| formula | symmetry | theory | remark | net moment [μB/atom] | measured |
|---|---|---|---|---|---|
| monoclinic MgBe2Te3 | Cc | r2SCAN+rVV10 | - | 0.0 | - |
| TeO2 | Pca21 | HSE06+D3 | - | 0.0 | - |
| monoclinic NaV4O9 | Pc | r2SCAN+U | the magnetic order is undecided | 0.1 | - |
| monoclinic MnRhO4 | P21/c | r2SCAN+U | the magnetic order is undecided | 0.3 | - |
| orthorhombic Au2Zn3 | Cmcm | r2SCAN+rVV10 | - | 0.0 | - |
| monoclinic K4Pr2Se2S5 | P2 | DFT-r2SCAN | 4f moments left out | 0.0 | - |
| orthorhombic calcium pyrotantalate | Imma | DFT-r2SCAN | - | 0.0 | - |
| rhombohedral Ca2ThN2 | R-3m | r2SCAN+rVV10 | - | 0.0 | - |
| YTiO3 | Cc | r2SCAN+U | the magnetic order is undecided | 0.1 | YTiO3 (orthorhombic GdFeO3-type perovskite, Pnma): saturation moment per atom 0.16 μB (single crystal, magnetometry) |
| trigonal ReRuOsB6 | P-3m1 | DFT-r2SCAN | - | 0.0 | - |
| orthorhombic Cd5P2I4 | C222 | r2SCAN+rVV10 | - | 0.0 | - |
| cubic In3AlAs4 | P-43m | r2SCAN+rVV10 | - | 0.0 | - |
| rhombohedral tin disulfide | R-3m | HSE06+D3 | - | 0.0 | - |
| tetragonal Ti4MoCN4 | I4/mmm | DFT-PBEsol | - | 0.0 | - |
| rhombohedral Sc2SbTe | R-3m | DFT-r2SCAN | - | 0.0 | - |
| monoclinic polyethylene | P21/m | HSE06+D3 | - | 0.0 | - |
| ZrV2O7 | Pa-3 | DFT-r2SCAN | - | 0.0 | - |
| tetragonal Pb5InTe4 | I4/mmm | r2SCAN+rVV10 | - | 0.0 | - |
| ZnTaNbO6 | P1 | DFT-HSE06 | - | 0.0 | - |
| monoclinic Cs2LaGaTe4 | C2/m | DFT-r2SCAN | - | 0.0 | - |
| Ta4Ru2C | Fd-3m | DFT-r2SCAN | - | 0.0 | - |
| pyrochlore La2Ti2O7 | Fd-3m | DFT-r2SCAN | - | 0.0 | - |
| orthorhombic CaDy2Ta2WN6 | Cmcm | DFT-r2SCAN | 4f moments left out | 0.0 | - |
| tetragonal Na4UO5 | I4/m | r2SCAN+rVV10 | - | 0.0 | - |
| rhombohedral ZrTaB4 | R-3m | DFT-r2SCAN | - | 0.0 | - |
| monoclinic Ti3V2O11 | C2/c | r2SCAN+U | - | 0.0 | - |
| RuZn5 | I4 | DFT-r2SCAN | - | 0.0 | - |
| triclinic Tl2NiAs4Se8 | P-1 | r2SCAN+rVV10 | - | 0.0 | - |
| TlFeO2 | R3m | r2SCAN+U | - | 0.0 | - |
| ScGaO3 | Pna21 | DFT-PBEsol | - | 0.0 | - |
| Pt3Te4 | P-3m1 | r2SCAN+D4 | - | 0.0 | - |
| monoclinic CsEr2TaW2O12 | C2/c | PBE0 | 4f moments left out | 0.0 | - |